DFT results

| Compound | Space group | System | Theory | Remark | Volume per atom [Å3/atom] | lab value |
|---|---|---|---|---|---|---|
| pyrochlore Lu<sub>2</sub>V<sub>2</sub>O<sub>7</sub> | - | uniaxially strained by -2.4% along [110] | MACE-MPA-0 (machine-learned potential) | - | 11.2 | - |
| LuScS<sub>2</sub>BrCl | Pmm2 | - | PET-OMAD-S+D3(BJ) (machine-learned potential) | - | 23.4 | - |
| potassium tantalum niobium oxide K<sub>3</sub>Ta<sub>2</sub>NbO<sub>9</sub> | P-3m1 | - | optB88-vdW | - | 12.9 | - |
| BaHOCl | P6<sub>3</sub>mc | - | r²SCAN | - | 22.0 | - |
| Sc<sub>2</sub>SSe<sub>2</sub> | Immm | - | r²SCAN | - | 23.3 | - |
| CdAlPSe | R3m | - | HSE | - | 24.0 | - |
| intermetallic AgCdBi | C2/m | - | MACE-MPA-0 (machine-learned potential) | doubtful: it relaxed to a cell whose proportions differ from the given one's by over 8% | 26.2 | - |
| alpha-Ta<sub>2</sub>C | P-3m1 | - | HSE | - | 13.7 | volume = 13.77 Å³/atom (293 K, diffraction) |
| Ta2Hf2GeSi | P4mm | - | r²SCAN | - | 17.6 | - |
| Ti<sub>2</sub>ZrS<sub>4</sub>Se<sub>2</sub> | P3m1 | - | vdW-DF-cx | - | 20.4 | - |
| CaO2 | Cmcm | +1.5% biaxial strain in the (001) plane | AM05 | - | 14.5 | - |
| tantalum tungsten rhenium phosphide TaW<sub>2</sub>ReP<sub>4</sub> | P-6m2 | - | r2SCAN+SOC | - | 14.7 | - |
| B<sub>2</sub>NP | R3m | +0.75% (0001) biaxial strain | GFN1-xTB (tight binding) | - | 9.0 | - |
| scandium aluminum gallium oxide Sc<sub>4</sub>Al<sub>3</sub>GaO<sub>12</sub> | P-1 | - | GGA-PBEsol | - | 9.4 | - |
| In | R-3m | - | GGA-PBEsol | - | 25.6 | In (I4/mmm): volume = 26.02 Å³/atom (diffraction) |
| Bi2Ga2AlSb5 | R3m | - | r²SCAN | - | 34.5 | - |